crystal & space group & system & theory & remark & result & expt. \\
\hline
Co4SiGe & P21/m & (010) surface, 3.7 Å film & DFT (LDA) & - & magnetic moment per atom 0.78 μ_B/atom & - \\
zinc-blende Si$_{0.5}$Ge$_{0.5}$ & - & substitutional gallium impurity at the silicon site (GaSi), 3.7% Ga & LAK & - & calculated max. energy gap near E$_{F}$ 1.044 eV; calculated HOMO-LUMO gap 0.000 eV & Si0.5Ge0.5 (alloy, amorphous): optical gap = 1.45 eV (film, hydrogenated a-Si,Ge:H, about 50 at.% Ge, glow discharge, Tauc plot) \\
ordered WS$_{1.5}$Se$_{0.5}$ & #25 & substitutional bismuth impurity at the selenium site (BiSe), 1 in 4 & DFT (LDA) & doubtful: the moment doesn't fit the electron count, so bands are partly filled on this k-mesh & total spin magnetic moment of the cell 0.558 Bohr magnetons; largest local spin magnetic moment μ$_{spin}$ 0.064 Bohr magnetons & - \\
CuAgI$_{2}$ & #115 & - & GFN1-xTB (tight binding) & doubtful: the cell and its end members may not have kept one structure & ΔH$_{mix}$ relative to CuI (F$\bar{4}$3m) and AgI (F$\bar{4}$3m) -8.274 meV/atom & - \\
W$_{2}$MoN$_{3}$ & #187 & - & DFT (PBE) & - & DOS near E$_{F}$ (about ±0.4 eV) 0.529 states/eV per atom & - \\
NbWS2Te2 & Pm & - & r2SCAN+D3(BJ)-ATM & doubtful & DOS near E$_{F}$ (about ±0.4 eV) 0.454 states/eV per atom & - \\
YInO3 & R32 & N substituting for O (site 1 of 2), 1 in 18 & HSE06@PBE & doubtful & calculated max. energy gap near E$_{F}$ 1.995 eV & undoped YInO3 (P63cm): band gap = 3.8 eV (powder, diffuse reflectance edge) \\
In$_{5}$AlGa$_{2}$Te$_{8}$ & #5 & - & r2SCAN0 & doubtful: it includes the strain energy of another functional's geometry & ΔH$_{mix}$ relative to In$_{5}$Ga$_{3}$Te$_{8}$ (C2) and In$_{5}$Al$_{3}$Te$_{8}$ (C2) 36.11 meV/atom & - \\
Ga3Al2Sb5 & R3m & (11-20) surface, 8.8 Å film & AM05 & - & EA 3.74 eV & - \\
Sn$_{4}$PbS$_{3}$Te$_{2}$ & #160 & (11$\bar{2}$0) facet, 6.5 Å film & DFT (r2SCAN) & - & EA 3.88 eV & - \\
ordered Si$_{0.5}$Ge$_{0.25}$Sn$_{0.25}$ & #156 & substitutional lead impurity at the tin site (PbSn), 1 in 9 & DFT (PBEsol) & - & unit-cell parameter a 4.072 Å; cell length c 6.734 Å; ⟨d⟩ from the doped site to its 4 NNs 2.616 Å; atomic volume change ΔΩ/Ω$_{0}$ 0.463 % & - \\
SnTiS$_{4}$ & #164 & substitutional arsenic impurity at the sulfur site (AsS) (next to 3 Ti), 6.25% As & r2SCAN+D3(BJ) & - & unit-cell parameter a 3.554 Å; cell length c 11.52 Å; ⟨d⟩ from the doped site to its 3 NNs 2.582 Å; atomic volume change ΔΩ/Ω$_{0}$ -0.430 % & - \\
GaAl$_{2}$As$_{3}$ & #156 & neutral aluminum-site vacancy (VAl) (site 2 of 2), 24-atom cell, from the pure elements & rSCAN & doubtful: it includes the strain energy of another functional's geometry & formation energy E$_{f}$ 4.22 eV & - \\
Heusler LuCu$_{2}$In & - & substitutional aluminum impurity at the indium site (AlIn), 1 in 8 & DFT (PBE) & - & unit-cell parameter a 6.541 Å; ⟨d⟩ from the doped site to its 8 NNs 2.709 Å; atomic volume change ΔΩ/Ω$_{0}$ -0.986 % & - \\
Tl$_{3}$AsSe$_{2}$S & #8 & - & hybrid DFT (HSE06) & doubtful: it includes the strain energy of another functional's geometry & ΔH$_{mix}$ relative to Tl$_{3}$AsS$_{3}$ (R3m) and Tl$_{3}$AsSe$_{3}$ (R3m) 0.142 meV/atom & - \\
InGaBP$_{3}$ & #156 & - & DFT (r2SCAN) & - & calculated band gap 0.41 eV & - \\
WMoO6 & P4cc & P substituting for O (next to 1 W), 1 in 24 & B3LYP & doubtful: the moment doesn't fit the electron count, so bands are partly filled on this k-mesh & calculated max. energy gap near E$_{F}$ 0.664 eV; calculated HOMO-LUMO gap 0.000 eV; total spin magnetic moment of the cell 2 Bohr magnetons; largest local spin magnetic moment μ$_{spin}$ 0.704 Bohr magnetons & - \\
HfZrSn$_{2}$S$_{8}$ & #6 & - & rev-vdW-DF2 & - & V/N 22.8 Å³/atom & - \\
hexagonal ZnS & - & (11$\bar{2}$0) facet, 7.7 Å film & PET-MAD-S 1.6 (machine-learned potential) & - & E$_{surf}$ 0.49 J/m^2 & - \\
Ga$_{4}$PAsSb$_{2}$ & #8 & (010) facet, 10.3 Å film & DFT (PBEsol) & - & ionisation energy 4.79 eV & - \\
ZrSnS4 & P2/m & sheet, 3 layers & hybrid DFT (HSE06) & - & calculated min. direct gap 1.779 eV & - \\
SbVTe$_{4}$ & #31 & (100) facet, 3.6 Å film & DFT (PBE) & - & EA 4.32 eV & - \\
V$_{2}$WTi & #225 & (110) facet, 8.7 Å film & SevenNet-0 (machine-learned potential) & - & E$_{surf}$ 2.55 J/m^2 & - \\
Bi$_{3}$SbTe$_{6}$ & #1 & neutral antimony-on-tellurium antisite defect (SbTe) (site 3 of 6), 30-atom cell, from the pure elements & PBE+D3(BJ) & - & formation energy E$_{f}$ 0.74 eV & - \\